According to r2SCAN+SOC, C18H4F4N4S4 (space group P-1) (under 2 GPa) has a hole effective mass (harmonic mean over directions) of 0.659 mₑ.

At the PET-MAD-S 1.6+D3(BJ) (machine-learned potential) level, InKBr3 (space group R3) (remark: without LO-TO splitting) shows a highest optical phonon frequency at Γ of 160 cm⁻¹.

According to LAK, CrAgTe2 (space group Cm) (remark: not the ground state) has a maximum spin magnetic moment on a single atom of 3.213 μB.

According to r2SCAN, Ni2B (space group P63/mmc) has a mass density of 7.813 g/cm^3, an average nearest-neighbor distance ⟨dNN⟩ of 1.999 Å, a lattice constant a of 2.574 Å, a c-axis lattice parameter of 9.496 Å and an average of the 3 shortest interatomic distances from the Ni site of 1.999 Å. In experiments on Ni2B (I4/mcm), the density is 7.9 g/cm³ (298 K).

At the r2SCAN level, MnPdCoFe3 (space group P3m1) (under 10 GPa) shows a total magnetic moment per atom of 2.33 Bohr magnetons per atom.

According to PBEsol+U, CuLaOS (space group P4/nmm) has a calculated minimum direct band gap of 2.063 eV. When it is measured, the band gap is 3.14 eV (tetragonal, direct).

At the M06-HF level, SnMgCu2S2Se2 (space group C2) shows a calculated band gap of 6.56 eV.

At the HSE06 level, CdSrBa2Te4 (space group P2/m) shows a lattice constant a of 8.260 Å, a unit cell dimension b of 4.730 Å, a c-axis lattice parameter of 8.304 Å, a mass density of 5.373 g/cm^3 and an average nearest-neighbor distance ⟨dNN⟩ of 3.278 Å.

According to r2SCAN+D3(BJ), C8H10P2 (space group P2_1/c) (under 1 GPa) has a lattice constant a of 6.304 Å, a unit cell dimension b of 7.381 Å, a c-axis lattice parameter of 9.240 Å, a mass density of 1.405 g/cm^3, an average nearest-neighbor distance ⟨dNN⟩ of 1.175 Å and a shortest center-to-vertex distance in the H coordination polyhedron of 1.091 Å.

At the PET-OMat-S (machine-learned potential) level, Ba2NCl (space group R-3m) shows a wavenumber of the lowest-lying optical phonon at the Brillouin zone centre (negative if imaginary) of 63.30 cm⁻¹.

According to r2SCAN, ordered inverse spinel TiZn2O4 (+1.5% equibiaxial strain in (001), other strain components zero) (remark: doubtful) has a hole effective mass (harmonic mean over directions) of 2.112 mₑ.

According to r2SCAN, Al3ScO6 (space group R-3) has a conduction-band effective mass of 0.48 mₑ.

At the PBEsol level, delafossite AlCuO2 (space group R-3m) shows a V/N of 9.9 A^3/atom. Measurements on it find a volume of 10.04 Å³/atom (diffraction).

According to r2SCAN, Pb2GeZnTe4 (space group Cmmm) has a V/N of 30.9 A^3/atom.

At the EV93 level, wurtzite GaP (sheared by +4.5% between the [1-100] and [0001] axes) shows a hole effective mass (harmonic mean over directions) of 0.317 mₑ. In experiments on unstrained GaP (phase not stated), the hole mass is 0.6 m_e (4 K).

According to PBEsol, ZnAuY (space group Pnma) has a polycrystalline shear wave velocity of 1.474 km/s and a Debye temperature from elastic wave velocities of 183.8 K.

At the MACE-MPA-0 (machine-learned potential) level, Ga2PAs (space group P3m1) shows a V/N of 22.3 A^3/atom.

According to PBEsol, Ga5Mn2 (space group P4/mbm) has a V/N of 14.3 A^3/atom. When Ga5Mn2 (P4/mbm) is measured, the volume is 15.19 Å³/atom (293 K, diffraction).

At the PBEsol level, Sr2Cu3O5 (space group Immm) shows a formation energy from the elements of -1.53 eV atom⁻¹.

At the LDA level, P2S7 (space group P-1) (remark: doubtful: it includes the strain energy of another functional's geometry) shows a formation energy from the elements of -0.33 eV atom⁻¹.

According to RPA@PBEsol, NiCo (space group Pm-3m) (remark: doubtful: it includes the strain energy of another functional's geometry) has a formation energy from the elements of 0.11 eV atom⁻¹.

According to r2SCAN, In3BAs4 (space group Amm2) (on the lattice of In3BP4) has a calculated band gap of 0.00 eV.

According to r2SCAN, MgHF (space group P4/nmm) has a formation energy from the elements of -1.93 eV atom⁻¹.

At the r2SCAN level, delta-TaN (space group Fm-3m) shows a V/N of 10.6 A^3/atom. Experiment gives TaN (P6/mmm) a volume of 11.31 Å³/atom (diffraction).

According to r2SCAN+D3(BJ), C10H8Cl2CuI2N2 (space group P-1) has a longest C–X distance (X = first-shell neighbor) of 1.388 Å.

At the PBEsol level, Rh2Ni4In7Sn (space group Pm) shows a density of states within about 0.4 eV of the Fermi energy of 0.656 states/eV per atom.

According to r2SCAN, MnLiAgAsTe4 (space group I-4) has a formation energy from the elements of -0.33 eV atom⁻¹.

According to PET-OMat-S (machine-learned potential), GaPd5Zr (space group P4/mmm) (under uniaxial strain of -2% in the [001] direction) has a strain energy of 2.472 meV/atom and a uniaxial stress (tension positive) of -2.400 GPa.

According to PET-OMat-S (machine-learned potential), Al9V2Sr (space group P6/mmm) has a bulk modulus B of 76 GPa.

At the r2SCAN level, BiAg3O4 (space group I-42m) shows a formation energy from the elements of -0.34 eV atom⁻¹.

According to PET-OMat-S (machine-learned potential), Sn3Ba8GeP8 (space group P1) has a V/N of 32.2 A^3/atom.

According to BEEF-vdW, InCsSe3 (space group Cc) (remark: doubtful: it includes the strain energy of another functional's geometry) has a formation energy from the elements of -0.75 eV atom⁻¹.